r2SCAN+rVV10 run on CdI2-type vanadium diiodide in P-3m1, uniaxial [1-100] strain of +3% finished: largest single-site spin moment (m_max) = 2.819 μB, elastic strain energy = 4.860 meV/atom, uniaxial normal stress (compression negative) = 1.621 GPa
PBEsol+D3(BJ) run on alpha-oxygen (O) finished: largest single-site spin moment (m_max) = 0.809 μB
mBJ run on BaSrCrTaO6 in F-43m, at 8 gigapascals (remark: not the ground state) finished: largest single-site spin moment (m_max) = 2.690 μB
r2SCAN+rVV10 run on PbMn2I6 in C2/m finished: largest single-site spin moment (m_max) = 4.646 μB
PBEsol+SOC run on NiPtF6 in R-3 finished: largest single-site spin moment (m_max) = 1.608 μB, largest magnitude of the atomic orbital moment μL = 0.113 μB
hybrid DFT (HSE06) run on YVOSe2 in C2/m, at 5 gigapascals finished: largest single-site spin moment (m_max) = 1.880 μB
mBEEF run on Ni2As2O7 in C2/m, at 15 GPa finished: largest single-site spin moment (m_max) = 1.701 μB
DFT-PBEsol run on MnGa2SO3 in P1 (remark: not the ground state; doubtful: two programs disagree under PBEsol) finished: largest single-site spin moment (m_max) = 4.037 μB
HISS run on RhO2F6 in P-1, at 4 gigapascals finished: largest single-site spin moment (m_max) = 1.287 μB
HSEsol run on MgCrTeO6 in P312 finished: largest single-site spin moment (m_max) = 1.766 μB
DFT-PBEsol run on TbAgTe2 in P-42_1m finished: largest single-site spin moment (m_max) = 5.798 μB
HISS run on vanadium(II) chloride in C2/m finished: largest single-site spin moment (m_max) = 2.634 μB
PBE0 run on nickel gallium sulfide in C2/m, uniaxial [010] strain of -1.5% finished: largest single-site spin moment (m_max) = 1.556 μB
TASK run on hexagonal Gd2O3 in P-3m1, -2.4% biaxial strain in the (10-10) plane finished: largest single-site spin moment (m_max) = 6.744 μB
hybrid DFT (HSE06) run on iron metagermanate in Pmma, cell parameters taken from CuGeO3 finished: largest single-site spin moment (m_max) = 3.524 μB
DFT (r2SCAN) run on Rb2NiBr5 in I4mm, cell parameters taken from Cs2NiBr5 finished: largest single-site spin moment (m_max) = 0.913 μB
TASK run on La2Mn2O3Te2 in Immm finished: largest single-site spin moment (m_max) = 4.480 μB
DFT-PBEsol run on Cd2Mn5Te7 in R3m (remark: not the ground state) finished: largest single-site spin moment (m_max) = 4.441 μB
PBEsol+U run on ZnCoP2O7 in P1 finished: largest single-site spin moment (m_max) = 2.762 μB
M06-SX run on CdLa2VO6 in R-3, cell parameters taken from MgLa2VO6 finished: largest single-site spin moment (m_max) = 0.961 μB
DFT (r2SCAN) run on NiSnF6 in R-3, at 10 gigapascals finished: largest single-site spin moment (m_max) = 1.754 μB
DFT (LDA) run on MgMnC2O6 in R-3, -1.5% biaxial strain in the (10-10) plane finished: largest single-site spin moment (m_max) = 4.810 μB
hybrid DFT (HSE06) run on ZnIrF6 in R-3 finished: largest single-site spin moment (m_max) = 0.631 μB
PBE0 run on CoC2N2S2 in C2/m, at 1.5 GPa (remark: doubtful: the run may have ended in a false, metastable or unconverged electronic or spin state) finished: largest single-site spin moment (m_max) = 0.909 μB; vs observed: CoC2N2S2 (C2/m) at ambient pressure: ordered moment 3.018 μB (for Co, 1.5 K, powder neutron diffraction)